DFT results

We ran PBE on chalcopyrite AlCuS2 and found that its heat of formation is -0.82 eV/atom. When AgYTe2 (P-421m) is calculated with MACE-MPA-0 (machine-learned potential), the heat of formation is -0.96 eV/atom. We ran PBE on Al6Y3In2ScN12 (P31m) and found that its heat of formation is -0.98 eV/atom. We ran PBE on Mo3SnW4S16 (P-6m2) (remark: doubtful: it includes the strain energy of another functional's geometry) and found that its heat of formation is -0.61 eV/atom. When ordered W0.5Mo0.5STe (Cm) is calculated with PET-OMAD-S+D3(BJ) (machine-learned potential), the heat of formation is -0.58 eV/atom. We ran PBEsol on TiTaGe2Si2 (C2) and found that its heat of formation is -0.50 eV/atom. When ordered SrTe0.25S0.75 (Pm-3m) is calculated with r2SCAN, the heat of formation is -2.29 eV/atom. When a two-dimensional crystal of ZnTa2S4 (P-3m1) (1L) is calculated with LDA (remark: doubtful: it includes the strain energy of another functional's geometry), the heat of formation is -1.03 eV/atom. When ordered In0.5Ga1.5O3 (Pc) is calculated with LDA (remark: doubtful: it includes the strain energy of another functional's geometry), the heat of formation is -2.09 eV/atom. We ran PBE on AgCuAl (Imm2) (remark: doubtful: it includes the strain energy of another functional's geometry) and found that its heat of formation is -0.09 eV/atom. We ran PBE on CoMnTi2 (P4/mmm) and found that its heat of formation is -0.41 eV/atom. We ran AM05 on TaTi3Zn2Si2 (Fmm2) and found that its heat of formation is -0.42 eV/atom. When Cs4SnTe2S2 (Cmm2) is calculated with PBE+D3(BJ) (remark: doubtful: it includes the strain energy of another functional's geometry), the heat of formation is -0.94 eV/atom. When AlInO3 (R3c) is calculated with LDA, the heat of formation is -2.56 eV/atom. We ran PBEsol on La2Sb (I4/mmm) (remark: doubtful: it includes the strain energy of another functional's geometry) and found that its heat of formation is -0.91 eV/atom. Experimentally, it has a formation enthalpy of -1.015 eV/atom (300 K, direct-reaction isoperibol calorimetry). When BiNaTe2 (R-3m) is calculated with PBE, the heat of formation is -0.54 eV/atom. We ran MACE-MPA-0 (machine-learned potential) on Al2LuYO6 (R3) and found that its heat of formation is -3.31 eV/atom. When orthorhombic antiperovskite Ca3NP is calculated with PBE, the heat of formation is -1.05 eV/atom. We ran PBE+D2 on ordered MoS1.75Se0.25 (Cm) (remark: doubtful: it includes the strain energy of another functional's geometry) and found that its heat of formation is -0.88 eV/atom. When ordered In0.5Ga0.5AlS3 (Pm) is calculated with r²SCAN+D3(BJ) (remark: doubtful: it includes the strain energy of another functional's geometry), the heat of formation is -1.01 eV/atom. We ran PBEsol on RuGeO4 (Cmmm) and found that its heat of formation is -1.37 eV/atom. We ran PBE on Li15Si4 (I-43d) (remark: doubtful: it includes the strain energy of another functional's geometry) and found that its heat of formation is -0.24 eV/atom. When it is measured, the formation enthalpy is -0.2384 eV/atom (powder, 298 K). We ran LDA on AlMoTi2 (Fm-3m) and found that its heat of formation is -0.36 eV/atom. When ordered AgAsS1.5Te0.5Se (Cm) is calculated with PET-OMat-S (machine-learned potential), the heat of formation is 0.02 eV/atom.